compound, space group, method, result, experiment
tetragonal In2Ba3O5F2, "I4/mmm, No. 139", PBEsol, density 6.387 g/cm³; mean distance to the closest neighbouring atom 2.335 Å; lattice parameter a 4.186 Å; c-axis length 22.54 Å; average distance from the F site to its 14 nearest neighbors 3.144 Å, "a = 4.18, c = 22.82 Å (joint powder X-ray and neutron refinement)"
orthorhombic HfTeO4, "Cmmm, No. 65", PBEsol, density 7.703 g/cm³; mean distance to the closest neighbouring atom 2.095 Å; lattice parameter a 6.958 Å; b 6.992 Å; c-axis length 3.279 Å; average distance from the Hf site to its 6 nearest neighbors 2.087 Å, -